Simulation summary

According to RPBE, BiPb2TaO6 (Fm-3m) has a calculated lowest direct bandgap of 1.146 eV.
At the r²SCAN level, SnWO5 (Pmm2) shows a calculated lowest direct bandgap of 2.033 eV.
According to PBE, K2CuBiI6 (Fm-3m) has a calculated lowest direct bandgap of 1.099 eV.
At the LAK level, CrVO4-type PVO4 (ferromagnetic (001) sheets with alternating magnetization) shows a calculated lowest direct bandgap of 1.212 eV.
According to LDA, ordered In0.5Ga0.5S0.25Se0.75 (P3m1) has a calculated lowest direct bandgap of 0.394 eV.
According to HSEsol, HfSi5Ge6 (P3m1) has a calculated lowest direct bandgap of 0.988 eV.
At the r2SCAN+D3(BJ) level, cubic perovskite KSnI3 (Pm-3m) shows a calculated lowest direct bandgap of 0.375 eV.
According to optB88-vdW, AsSb3Se3Te3 (R3m) has a calculated lowest direct bandgap of 0.180 eV.
According to HSE06, Sc2Ge2Te5 (P-3m1) has a calculated lowest direct bandgap of 1.059 eV.
According to r2SCAN+SOC, cubic lead hafnate has a calculated lowest direct bandgap of 2.665 eV. Experimentally, PbHfO3 (perovskite, Pbam) has a band gap of 3.4 eV (optical measurement).
According to PBEsol, ordered SnHf0.5Zr0.5O3 (P4/mmm) (lattice parameters set to Pb2HfZrO6 values) has a calculated lowest direct bandgap of 1.694 eV.
At the HSE06@PBE level, rock-salt CsF (Fm-3m) shows a calculated lowest direct bandgap of 7.726 eV.
At the HSE06@PBE level, Cs2LiBiCl6 (P4/mmm) shows a calculated lowest direct bandgap of 2.359 eV.
At the PBE+D3 level, alpha-NaOH (Cmcm) (at 3 GPa) shows a calculated lowest direct bandgap of 3.428 eV.
According to HSE06@PBE, ordered InGa0.5Al0.5O3 (P-6m2) has a calculated lowest direct bandgap of 3.787 eV.
At the HSE06@PBE level, BaSrZr2O6 (Pmm2) (-3% uniaxial strain along [100], other dimensions held) shows a calculated lowest direct bandgap of 5.540 eV.